First-principles data

## PbSe (lead(II) selenide) (space group Cmcm)
r²SCAN+rVV10 results
theoretical density: 8.324 g cm⁻³
nearest-neighbor distance averaged over all atoms: 2.813 Å
cell length a: 4.282 Å
cell parameter along the b axis: 12.02 Å
c-axis length: 4.439 Å
mean distance between the selenium site and the 5 closest atoms: 3.031 Å
experimental value: PbSe (clausthalite, Fm-3m): density = 8.1 g/cm³ (288 K)

## GaTaO4 (gallium orthotantalate) (space group P1)
HSE06 results
theoretical density: 8.097 g cm⁻³
nearest-neighbor distance averaged over all atoms: 1.909 Å
cell length a: 6.776 Å
cell parameter along the b axis: 6.802 Å
c-axis length: 7.205 Å

## CdSSnTe (space group P1)
PBEsol results
theoretical density: 6.477 g cm⁻³
nearest-neighbor distance averaged over all atoms: 2.821 Å
cell length a: 8.226 Å
cell parameter along the b axis: 8.227 Å
c-axis length: 8.249 Å

## CaLaTe4Y2 (space group Cmmm)
r2SCAN results
theoretical density: 5.796 g cm⁻³
nearest-neighbor distance averaged over all atoms: 3.113 Å

## CsDyS2 (space group R-3m)
PBEsol results
theoretical density: 5.346 g cm⁻³
nearest-neighbor distance averaged over all atoms: 2.913 Å
cell length a: 4.035 Å
c-axis length: 23.75 Å
mean distance between the dysprosium site and the 6 closest atoms: 2.742 Å
experimental value: a = 4.058, c = 24.008 Å

## CaPdSn2 (space group Pnma)
r2SCAN results
theoretical density: 6.797 g cm⁻³
nearest-neighbor distance averaged over all atoms: 2.810 Å
cell length a: 8.539 Å
cell parameter along the b axis: 7.332 Å
c-axis length: 5.993 Å
mean distance between the calcium site and the 17 closest atoms: 3.554 Å

## InLaS2 (space group R-3m)
r2SCAN results
theoretical density: 4.547 g cm⁻³
nearest-neighbor distance averaged over all atoms: 2.994 Å
cell length a: 4.251 Å
c-axis length: 22.25 Å
mean distance between the lanthanum site and the 6 closest atoms: 2.901 Å

## MgCo6As4 (space group P-6m2)
PBEsol results
theoretical density: 8.190 g cm⁻³
nearest-neighbor distance averaged over all atoms: 2.350 Å
cell length a: 6.767 Å
c-axis length: 3.464 Å
average distance from the Co site to its first coordination shell: 2.485 Å

## CGaHf3 (space group Cmcm)
r2SCAN results
theoretical density: 12.09 g cm⁻³
nearest-neighbor distance averaged over all atoms: 2.384 Å
cell length a: 3.363 Å
cell parameter along the b axis: 11.35 Å
c-axis length: 8.883 Å
mean distance between the gallium site and the 8 closest atoms: 2.865 Å

## Al3GaGe4Se4 (space group C2/m)
HSE06+D3 results
theoretical density: 4.195 g cm⁻³
nearest-neighbor distance averaged over all atoms: 2.439 Å
cell length a: 13.41 Å
cell parameter along the b axis: 7.741 Å
c-axis length: 12.39 Å
∠(a, c) of the conventional cell: 111.2 deg

## AgMo (space group Pm-3m)
r2SCAN results
theoretical density: 10.31 g cm⁻³
nearest-neighbor distance averaged over all atoms: 2.773 Å
cell length a: 3.202 Å
smallest separation between any molybdenum atom and another atom: 2.773 Å

## Al2Pt5U (space group I4/mmm)
PBEsol results
theoretical density: 16.62 g cm⁻³
nearest-neighbor distance averaged over all atoms: 2.665 Å
cell length a: 4.054 Å
c-axis length: 15.40 Å
average distance from the Pt site to its first coordination shell: 2.878 Å